Simulation summary

ordered GeSe₀.₅Te₀.₅ (space group P2₁/m, #11), isolated sheet, 2 monolayers / HSE06@PBE (remark: doubtful: the cells may differ in a second way, such as a distortion that only some of them made, so their differences needn't come from the stated change) / theoretical band gap Eg: 0.67 eV
CsRbClI (space group P4mm), neutral Cl-on-I antisite, 32-atom cell, from the pure elements / r²SCAN / formation energy E_f: -0.81 eV
AgP₂BiSe₆ (space group P2₁, #4) / GGA-PBE / average distance d_avg from Ag to the 6 nearest atoms: 3.069 angstrom
spinel CdAl2S4 (space group Fd-3m) / GGA-PBE / bulk modulus B: 80 GPa [expt.: CdAl2S4 (I-4): bulk modulus 44.6 GPa (powder, high-pressure X-ray diffraction)]
CdHfO₃ (space group R3c, #161), (112̄0) face, 11.0 Å thin film / MACE-MPA-0 (machine-learned potential) / surface energy γ: 1.09 J/m²
ordered Cd₀.₇₅Zn₀.₂₅S (space group P3m1, #156), V_Cd× center (site 2 of 3), supercell size: 32 atoms, reference: pure elements / GGA-PBEsol / formation energy E_f: 3.80 eV
TiNbO₄ (space group I4̄m2, #119), (100) face, 5.9 Å thin film / GGA-PBE / surface energy γ: 0.64 J/m²
ordered Mg₀.₅Zn₀.₅O (space group P3m1, #156), Mg_Zn× center (site 2 of 4), 48-atom supercell / HSE06@PBE / theoretical widest band gap in the vicinity of the Fermi level: 3.340 eV / theoretical highest occupied to lowest unoccupied eigenvalue gap: 3.340 eV [expt.: Mg0.5Zn0.5O (alloy): band gap 4.5 eV (film, metastable solid solution)]
GdSc₂InO₆ (space group P3̄m1, #164) / GGA-PBE / theoretical band gap Eg: 2.08 eV
Ge₅SiAsP₅, isolated sheet / r²SCAN / theoretical widest band gap in the vicinity of the Fermi level: 1.805 eV / theoretical highest occupied to lowest unoccupied eigenvalue gap: 1.805 eV
InGaAl₄N₆ (space group P3m1, #156) / HSE / theoretical widest band gap in the vicinity of the Fermi level: 2.418 eV / theoretical highest occupied to lowest unoccupied eigenvalue gap: 2.418 eV
ordered In₁.₅Ga₀.₅O₃ (space group R3, #146), V_In× center (site 1 of 3), 40-atom supercell / GGA-PBE / mean radial shift ⟨Δr⟩ of the defect's first neighbours (negative if inward): 0.163 angstrom / maximum host-atom displacement Δr_max: 0.212 angstrom